Simulation summary

r2SCAN+rVV10 gives K4HfTe3Br2 [Cmcm] a min. optical phonon freq. of 28 cm-1 and a highest zone-centre phonon wavenumber with the longitudinal-optical (LO) correction of 173 cm-1.
r2SCAN+rVV10 gives BaAg2SiSe4 [I-42m] (remark: without LO-TO splitting) a highest optical phonon frequency at Γ of 413 cm-1.
r2SCAN+rVV10 gives BaF6 [I41/amd] an E_f of -1.76 eV per atom.
r²SCAN predicts that Rb2WS4 [Pnma] has an atomic volume of 31.1 Å³/atom. In the lab, it shows a volume of 29.87 Å³/atom (diffraction).
PET-OMat gives LiHoThMg [F-43m] a temperature derivative of pressure at constant volume and 300 K from a machine-learned interatomic potential of 1.63 MPa/K.
r2SCAN, for the best-conducting or the mean polarisation gives C14 SrMg2 an Epl of the lowest plasmon mode (best-conducting or average polarization) of 9.48 eV.
r²SCAN predicts that RbKTeSe2 [Cmc21] has an atomic volume of 34.3 Å³/atom.
r²SCAN predicts that NaIrS [P213] has an atomic volume of 19.3 Å³/atom.
r2SCAN+rVV10 gives SrCuSbOS2 [P21/m] an atomic volume of 18.9 Å³/atom.
r²SCAN gives β-NiGa a modulus of elasticity in shear of 50 GPa and a tensile modulus of 138 GPa.
r2SCAN+rVV10 gives MgIn2Te3 [P3m1] a density ρ of 4.98 g/cm3, a formation energy ΔEcp relative to the most competing phases of 89 meV atom⁻¹ and a cohesive energy of 2.98 eV per atom.
r²SCAN predicts that xenotime-type ScAsO4 has a low-frequency dielectric constant of 12.7.